Experimentally, MgSiP2 (I-42d) has a volume of 20.65 Å³/atom (diffraction).
Q: What does r2SCANh give for chalcopyrite MgSiP2 (I-42d)?
A: The volume is 21 Å³ per atom.